NaCsSb2S4 (space group No. 13) by r²SCAN+rVV10 → volume 29 Å³ per atom
zinc-blende MgSe (space group No. 216) by r²SCAN+rVV10 → volume 26 Å³ per atom
Hf6NiSb2 (space group P-62m) by r²SCAN → volume 20 Å³ per atom
La3As2O8N3 (space group No. 1) by r²SCAN+rVV10 → volume 14 Å³ per atom
La5Ge3 (space group No. 193) by r²SCAN+rVV10 → volume 30 Å³ per atom
AuPdNb6 (space group No. 200) by LDA → volume 17 Å³ per atom
Pt2YbBa2 (space group No. 164) by r²SCAN → volume 37 Å³ per atom
LiBiCl4 (space group P2/c) by r²SCAN+rVV10 → volume 25 Å³ per atom
Ca5As3H (space group No. 193) by HSE06 → volume 23 Å³ per atom
RbSb (space group P212121) by r²SCAN+rVV10 → volume 42 Å³ per atom [observed: volume = 42.17 Å³/atom (diffraction)]
Hg2BOF3 (space group No. 11) by r²SCAN+rVV10 → volume 16 Å³ per atom
Al2Ga (space group No. 166) by r²SCAN → volume 17 Å³ per atom